First-principles data

Crystal & Space group & Theory & Remark & Result & observed \\
\hline
W18O49 & P2/m & revTPSS & - & volume 13.3 Å³/atom & volume = 13.16 Å³/atom (diffraction) \\
cubic aluminum monophosphide & - & MS2 & - & energy of formation -0.77 eV/atom & formation enthalpy = -164.4 kJ/mol (cubic, 298 K) \\
413 MAX phase AlTi₄N₃ & - & r2SCAN+D4 & - & volume 11.2 Å³/atom & volume = 11.33 Å³/atom (diffraction) \\
PbBi2S4 & Pnma & r2SCAN & it relaxed far from the starting structure & cohesive energy 3.22 eV per atom & - \\